Simulation summary

We ran PBEsol on ZrNbGe (space group I4/mmm) and found that its computed band gap is 0.00 eV.
When Nb3Mo4 (space group R-3m) (spin-orbit: if heavy) is calculated with r2SCAN, the phonon-limited resistivity at 300 K along the best direction in r2SCAN, with any correction for spin-orbit coupling is 4.74 μΩ cm, the ratio of the highest to the lowest resistivity by direction in r2SCAN, with any correction for spin-orbit coupling is 1.22, the phonon-limited resistivity at 77 K by Ziman's formula in r2SCAN, with any correction for spin-orbit coupling is 0.58 μΩ cm, the rise of the phonon-limited resistivity with temperature at 300 K in r2SCAN, with any correction for spin-orbit coupling is 0.379 % per K, the Drude lifetime of the electrons at 300 K in r2SCAN, with any correction for spin-orbit coupling is 20.3 fs and the plasma energy in r2SCAN, with any correction for spin-orbit coupling is 6.92 eV.
When ZnPtW2S8 (space group P4_2/mcm) is calculated with HSE06+D3, the computed least direct gap is 1.90 eV, the computed band gap with spin-orbit coupling is 1.74 eV, the density is 5.09 g/cm³ and the energy above competing phases is 330 meV/atom.
We ran r2SCAN+rVV10 on K5Ba2Te3 (space group R3m) and found that its least plasma energy over polarisations is 0.10 eV, its ratio of the second-greatest to the greatest of the three principal plasma energies is 1, its share of sunlight that a flat surface absorbs is 69 %, its transmittance of daylight through a film 10 nm thick is 91 %, its plasmonic quality −ε1/ε2 at 633 nm is 0.00 and its reflectance at 633 nm is 4 %.
When MgZnGe2As4 (space group I-4) (wavelength: 670, thickness: 2500, diameter: 30, bias: 5, gap: HSE06, bands: semilocal) is calculated with HSE06, with r2SCAN's spin-orbit correction, the computed band gap in the photodiode is 1.15 eV.
When LaMg2VN4 (space group P3_121) is calculated with r2SCAN, the magnetic moment is 0.00 μB/atom.
When brookite titanium dioxide (gap: HSE06, wavelength: 589, thickness: 500) is calculated with r2SCAN with independent particles and HSE06's gap, at 589 nm, the refractive index at 589 nm, if that lies below the direct gap is 2.46 and the birefringence at 589 nm, if that lies below the direct gap is 0.093.
When Rb2Na2Sn2Sb2BrCl (space group P-3m1) is calculated with Boltzmann equation in r2SCAN+rVV10, the share of the lattice thermal conductivity that is tunnelling between modes at 300 K by the Boltzmann equation in r2SCAN is 9.88 %, the ratio of the best direction's lattice thermal conductivity to the worst's at 300 K by the Boltzmann equation in r2SCAN is 1.60, the lattice thermal conductivity in its worst direction at 300 K by the Boltzmann equation in r2SCAN is 0.84 W/(m K), the mean width of the phonons, as a share of their frequency, at 300 K by the Boltzmann equation in r2SCAN is 4.52 % and the mean lattice thermal conductivity at 300 K by the Boltzmann equation in r2SCAN is 1.18 W/(m K).
When GaAsHBr (space group P3m1) is calculated with HSE06+D3, the formation energy is -0.40 eV/atom.
When RbRaYWO6 (space group F-43m) (temperature: 900, bands: hse06, carriers: electrons, doping: 19) is calculated with AMSET without the carriers' screening of phonons (r2SCAN's bands fitted to HSE06's, with spin-orbit coupling), the mobility of electrons at 900 K by AMSET is 3 cm²/(V s), the mobility of electrons at 900 K by AMSET along the second-best axis is 3 cm²/(V s), the share of polar phonons in the pure crystal's scattering of electrons at 900 K is 100 %, the rate at which polar phonons scatter electrons in the pure crystal at 900 K is 695.2 per ps, the mobility with 10¹⁹ electrons per cm³ at 900 K by AMSET is 3 cm²/(V s) and the conductivity with 10¹⁹ electrons per cm³ at 900 K by AMSET is 5 S/cm.
We ran r2SCAN on Li4NbO4 (space group P2/c) and found that its formation energy is -2.32 eV/atom.
We ran HSE06 on Mg3H4O (space group P3m1) and found that its computed least direct gap is 5.72 eV.
When Sc10O6Se9 (space group P-1) is calculated with r2SCAN+rVV10, the formation energy is -2.69 eV/atom.
When AcSbO3 (space group R3c) is calculated with r2SCAN, the density is 7.34 g/cm³, the energy above competing phases is 97 meV/atom and the cohesive energy is 5.44 eV/atom.
When Ag3AuSe2 (space group I4132) is calculated with HSE06, with r2SCAN's spin-orbit correction, the computed band gap in the photodiode is 0.84 eV.
When SiS2F12 (space group P-3) is calculated with HSE06, the computed band gap is 7.29 eV.
We ran r2SCAN on Mg2W3O8 (space group P6_3mc) and found that its electronic permittivity is 5.11, its lowest optical vibration at Γ is 61 cm⁻¹ and its highest vibration at Γ, with the longitudinal shift is 845 cm⁻¹.
We ran r2SCAN on BaSnGe (space group Pnma) and found that its formation energy is -0.62 eV/atom.
When LaTa3O6 (space group P6322) is calculated with HSE06, the computed band gap is 2.12 eV.
We ran r2SCAN on Li3MgHf8Zr4N16 (space group C2/m) and found that its bulk modulus is 251 GPa.
We ran r2SCAN on Be2AlVO6 (space group P-1) and found that its computed band gap is 1.71 eV.
When Mg2FeSbO6 (space group R3) is calculated with r2SCAN+U, the density is 5.06 g/cm³ and the energy above competing phases is 16 meV/atom.
When Mg7Co4CuH24 (space group R3m) is calculated with r2SCAN, the volume is 7.2 Å³/atom.
When KRuO3 (space group P6_3/mmc) is calculated with r2SCAN, the bulk modulus is 136 GPa.
When a (331)-oriented ErNbRu2 surface (space group Fm-3m) is calculated with r2SCAN, the work function is 3.63 eV.
We ran r2SCANh on ZnMoN2 (space group P6_3/mmc) and found that its volume is 9.8 Å³/atom.
We ran r2SCAN on Cs3YBiSb (space group Pbcm) and found that its magnetic moment is 0.00 μB/atom.
We ran r2SCAN+rVV10 on AlGe8As (space group R3m) and found that its density is 4.99 g/cm³, its energy above competing phases is 35 meV/atom and its cohesive energy is 4.02 eV/atom.
We ran r2SCAN+U on sodium nickel oxide (NaNiO2) (space group C2/m) and found that its bulk modulus is 118 GPa. Measurements on NaNiO2 (monoclinic Jahn-Teller distorted layered, C2/m) find a bulk modulus of 119.6 GPa (290 K, high-pressure neutron powder diffraction).
When Be2Al3BS8 (space group P-4) is calculated with HSE06, the computed least direct gap is 3.97 eV.
We ran r2SCAN+rVV10 on CaGe(BF4)Cl3 (space group R-3) and found that its computed band gap is 4.42 eV.
We ran r2SCAN on silicon ditelluride (SiTe2) (space group Fdd2) (temperature: 300) and found that its lattice thermal conductivity in its best direction at 300 K by the Boltzmann equation in r2SCAN is 0.43 W/(m K), its mean lattice thermal conductivity with one isotope of each element at 300 K by the Boltzmann equation in r2SCAN is 0.35 W/(m K), its share of the heat-carrying phonons' scattering that is by four-phonon collisions at 300 K by the Boltzmann equation in r2SCAN is 22.0 %, its free path beyond which half of the heat is carried at 300 K by the Boltzmann equation in r2SCAN is 3.4 nm, its lattice thermal conductivity along a at 300 K by the Boltzmann equation in r2SCAN is 0.43 W/(m K) and its lattice thermal conductivity along b at 300 K by the Boltzmann equation in r2SCAN is 0.39 W/(m K).